## argyrodite Ag8GeS6
B3LYP results
remark: it relaxed far from the starting structure
theoretical band gap: 1.84 eV
measured: band gap 1.39 eV (single crystal, photocurrent quantum yield spectra)

## K3NaSn3Se8 [P4/nbm]
HSEsol results
theoretical band gap: 2.44 eV
measured: K3NaSn3Se8 (tetragonal): band gap 2.2 eV

## Mo2S3 [P2_1/m]
r²SCANh results
theoretical band gap: 0.00 eV

## sursassite (Mn2Al3Si3O11(OH)3)
r²SCAN+D3 results
remark: D3 may have made this false
theoretical band gap: 3.72 eV

## NaFeO2 [Pna2_1]
HSE06 results
theoretical band gap: 4.65 eV

## rock-salt RbH [Fm-3m]
revPBE+D3 results
theoretical band gap: 3.13 eV
measured: band gap 4.91 eV (powder, optical transmission)

## antifluorite Na2Se [Fm-3m], on the r2SCAN+rVV10 structure
HSE06 with spin-orbit coupling results
theoretical band gap: 2.92 eV

## tetragonal TlInSe2 [I4/mcm], r2SCAN+rVV10 optimized structure
G₀W₀@r²SCAN results
theoretical band gap: 1.55 eV
measured: band gap 1.18 eV (300 K, optical absorption edge)

## ZrSe3 [P2_1/m], r2SCAN+rVV10 optimized structure
HISS results
theoretical band gap: 1.39 eV
measured: optical gap 1.25 eV (ZrSe3 type)

## thio-LISICON Li4GeS4, single point on the r2SCAN geometry
LC-ωPBE results
theoretical band gap: 8.60 eV
measured: band gap 4.13 eV (orthorhombic)

## InF3 [R-3c], single point on the r2SCAN geometry
DD-RSH-CAM with spin-orbit coupling results
theoretical band gap: 10.40 eV
measured: band gap 8.2 eV

## paramelaconite (Cu4O3)
HSE06+D3 results
theoretical band gap: 2.55 eV
measured: Cu4O3 (paramelaconite, I41/amd): optical gap 1.75 eV (298 K, approximate, sputtered film, direct allowed transition assumed, Tauc plot)